1. α-Sn (space group Fd-3m): LDA bulk elastic modulus 45 GPa; vs experiment: bulk modulus 43 GPa (diamond cubic (alpha))
2. WMoIrPt (space group Pmm2): r2SCAN density of states N(E) averaged over approximately EF ± 0.2 eV 0.473 states/eV per atom, average vF 5.718 10⁵ m/s
3. InGa3As2Sb2 (space group Cmm2), biaxial ε∥ = -1%, (001) plane: SevenNet-0 (machine-learned potential) energy difference ΔE with respect to the unstrained lattice 1.048 meV per atom, average in-plane stress (tensile positive) -0.595 GPa
4. WTiMoS6, two-dimensional structure, uniaxial ΔL/L0 = +0.5% along the in-plane direction orthogonal to a shortest lattice vector: GFN1-xTB (tight binding) energy difference ΔE with respect to the unstrained lattice 0.250 meV per atom, σ2D (uniaxial, tensile positive) 0.319 N/m